{"compound": "PbTiO2Te", "space_group": "P4/mmm", "method": "MACE-MPA-0 (machine-learned potential)", "V/N [Å^3/atom]": 19.0}
{"compound": "K2NaCl3", "space_group": "P-3m1", "system": "P-3m1 order with 33% unlike pairs", "method": "PBE", "V/N [Å^3/atom]": 29.1}
{"compound": "Fe2CoIn", "space_group": "P4/mmm", "method": "PBE", "V/N [Å^3/atom]": 13.7}
{"compound": "Yb2SO", "space_group": "P4/mmm", "system": "-1% biaxial strain in the (001) plane", "method": "r2SCAN", "V/N [Å^3/atom]": 17.4}
{"compound": "rock salt CsF", "space_group": "Fm-3m", "system": "at 4 GPa", "method": "AM05", "V/N [Å^3/atom]": 24.2, "experiment": "CsF (Fm-3m) at ambient pressure: volume = 27.11 Å³/atom (diffraction)"}
{"compound": "Pt2GaSb", "space_group": "Pmn21", "system": "+2.4% biaxial strain in the (001) plane", "method": "PBEsol", "V/N [Å^3/atom]": 18.0}
{"compound": "RuCo2PdSi8", "space_group": "P4/mmm", "method": "SevenNet-l3i5 (machine-learned potential)", "remark": "doubtful: it relaxed to a cell whose proportions differ from the given one's by over 8%", "V/N [Å^3/atom]": 14.1}
{"compound": "Hf3Zr3TiN7", "space_group": "I4mm", "method": "PBE", "V/N [Å^3/atom]": 11.6}
{"compound": "ordered Hg0.5Zn0.5Te", "space_group": "R3m", "method": "Stillinger-Weber (force field)", "V/N [Å^3/atom]": 30.9}
{"compound": "Zn5S3Te2", "space_group": "R3m", "system": "-1% uniaxial strain along [11-20]", "method": "Stillinger-Weber (force field)", "V/N [Å^3/atom]": 23.3}
{"compound": "BaCu2SnSe4", "space_group": "Ama2", "method": "PET-OMAD-S (machine-learned potential)", "V/N [Å^3/atom]": 25.7, "experiment": "volume = 26.37 Å³/atom (298 K, diffraction)"}
{"compound": "NiAs-type MnSe", "system": "+2% biaxial strain in the (0001) plane", "method": "PBE", "V/N [Å^3/atom]": 19.6, "experiment": "unstrained MnSe (P63mc): volume = 24.70 Å³/atom (diffraction)"}
{"compound": "TiMoN", "space_group": "I-4m2", "system": "-1.6% biaxial strain in the (001) plane", "method": "PET-OMat-S (machine-learned potential)", "V/N [Å^3/atom]": 12.2}
{"compound": "C54 TiSi2", "space_group": "Fddd", "system": "+0.75% uniaxial strain along [100]", "method": "MACE-MPA-0 (machine-learned potential)", "V/N [Å^3/atom]": 14.1, "experiment": "unstrained TiSi2 (Fddd): volume = 14.14 Å³/atom (diffraction)"}
{"compound": "W2RhCoAl4", "space_group": "R-3m", "system": "at 12 GPa", "method": "PBE", "V/N [Å^3/atom]": 13.4}
{"compound": "TaSbO5", "space_group": "I4mm", "method": "PET-OMat-S (machine-learned potential)", "V/N [Å^3/atom]": 18.9}